DFT results

Mo1 Nb1 Se4 (P-3m1), -0.75% uniaxial strain along [11-20] | rev-vdW-DF2 | N(E) within ~0.4 eV of E_F 0.414 states/eV per atom | strain energy 0.606 meV per atom | uniaxial stress (+ tensile, − compressive) -1.096 GPa
Co2 Cu3 Ti5 (P3m1) | HSE06 (remark: doubtful: it includes the strain energy of another functional's geometry) | E_f 0.1 eV atom⁻¹
Co3 Mn1 Ni3 Ru1 (Amm2) | PBEsol | magnetization M 1.0 Bohr magnetons per atom
ZnSe (zinc(II) selenide) (P4_2/mnm), +0.75% biaxial strain in the (100) plane | HSE06 | c-axis length 4.079 Å | ρ 4.887 g/cc | avg. NN distance r_NN 2.453 Å | shortest Zn–X distance (X in the first shell) 2.453 Å | maximum distance from Zn to its first-shell neighbors 2.510 Å | perpendicular strain ε_⊥ along the (100) normal -0.898 % [measured: unstrained ZnSe (zincblende, F-43m): density 5.261 g/cm³]
Co6 Ge2 Sc3 U1 (P3m1), +3% biaxial strain in the (0001) plane | r2SCAN | N(E) within ~0.4 eV of E_F 0.894 states/eV per atom | strain energy 20.19 meV per atom | ⟨σ_∥⟩ (tension positive) 7.246 GPa
Ba1 Bi2 Zn2 (I4/mmm), +1.5% uniaxial strain along [110] | revTPSS | N(E) within ~0.2 eV of E_F 0.256 states/eV per atom
Cr1 H6 K2 Li1 (P-3m1) | LDA (remark: doubtful: it includes the strain energy of another functional's geometry) | E_f -0.4 eV atom⁻¹
Ta5 W2 (R-3m) | PET-MAD-S 1.6 (machine-learned potential) | polycrystalline shear modulus in the Voigt-Reuss-Hill approximation 48.29 GPa | modulus of elasticity (Hill average) 131.6 GPa | elastic constant C11 231.1 GPa | elastic constant C12 127.8 GPa | elastic constant C13 117.2 GPa | elastic constant C33 246.9 GPa
B2 P1 Sb1 (I-42d) | PBEsol+D3(BJ) | E_f 0.0 eV atom⁻¹
Al3 Ga1 La2 Pd4 (P-4m2) | PBEsol (remark: doubtful) | N(E) within ~0.2 eV of E_F 0.754 states/eV per atom
MgZnSSe (R3m) | PBEsol | hole eff. mass (directional harmonic avg.) 0.401 m0
NaZnSb (P4/nmm), -1.5% biaxial strain in the (001) plane | LDA | average volume per atom 22 Å³ per atom [measured: unstrained NaZnSb (P4/nmm): volume 24.61 Å³/atom (diffraction)]
Mn2 Rh3 Sb1 (P-3m1) | PBEsol+DMFT | max. long-lived d moment (PM state) 3.955 μB | largest unscreened (instantaneous) d-shell local moment 4.052 μB
Bi1 La1 S1 (P4/nmm) | vdW-DF-C09 (remark: doubtful: it includes the strain energy of another functional's geometry) | E_f -1.7 eV atom⁻¹
Mo4 Nb1 V1 (P2_1/m), +2.4% biaxial strain in the (001) plane | r2SCAN | N(E) within ~0.4 eV of E_F 0.585 states/eV per atom | ⟨σ_∥⟩ (tension positive) 8.635 GPa
As1 Ga3 In3 N5 (Pm) | r2SCAN | E_f -0.2 eV atom⁻¹
HfZrSnS6 (P3m1) | PBEsol | N(E) within ~0.2 eV of E_F 0.396 states/eV per atom
Be1 S4 Zn3 (P-43m) | HSE06 | theoretical smallest direct gap 3.964 eV | hole eff. mass (directional harmonic avg.) 0.468 m0
Ga4Al2PSb5 (P3m1), +1.5% uniaxial strain along [1-100] | SevenNet-0 (machine-learned potential) | average volume per atom 28 Å³ per atom
V2Se3 (P-31c) | r2SCAN | N(E) within ~0.4 eV of E_F 0.616 states/eV per atom | spin polarization around the Fermi energy 98.70 % | largest local spin magnetic moment μ_spin 2.073 μB
Ag2 Mo2 O8 Pb1 (R-3m) | r2SCAN | theoretical smallest direct gap 2.976 eV
bcc zirconium | r2SCAN (remark: doubtful) | average volume per atom 23 Å³ per atom [measured: volume 23.72 Å³/atom (diffraction)]
Br4 Ti2 Zn1 (C2/m) | r²SCAN+rVV10 | ρ 4.205 g/cc | avg. NN distance r_NN 2.711 Å | cell parameter a 18.21 Å | b-axis lattice constant 3.388 Å | c-axis length 6.158 Å | ∠(a, c) of the conventional cell 92.13 °
Cu2 Li1 Sc2 (I4/mmm), on the lattice of Sc2PtCu2 | HSE06 | theoretical E_gap 0.0 eV
C5H4N2S2 (P2_1/m) | PBEsol+D3(BJ) | theoretical E_gap 0.5 eV
Nb3 S4 Se4 Ti1 (P3m1), at 4.5 GPa | HSE06+D3(BJ) | average volume per atom 18 Å³ per atom
S2 Se1 Y4 (R-3m) | LDA | average volume per atom 22 Å³ per atom
Ga4 La3 Pd4 (Immm) | r2SCAN | N(E) within ~0.4 eV of E_F 0.717 states/eV per atom
wurtzite boron phosphide, +4.5% shear strain between [1-100] and [11-20] | HSE06 | theoretical E_gap 1.2 eV [measured: unstrained BP (zinc blende, F-43m): band gap 2.0 eV]
Ga1 Hf1 Pd1 (P-62m) | AM05 (remark: doubtful) | N(E) within ~0.2 eV of E_F 0.388 states/eV per atom
Se4 Sn2 Te2 Zr1 (P-3m1) | r²SCAN+D3(BJ) | average volume per atom 28 Å³ per atom
Ge1 Hf2 O8 Si1 (P-4m2), +1.5% biaxial strain in the (001) plane, other dimensions held | PBEsol | hole eff. mass (directional harmonic avg.) 3.246 m0 | strain energy 6.551 meV per atom | ⟨σ_∥⟩ (tension positive) 6.194 GPa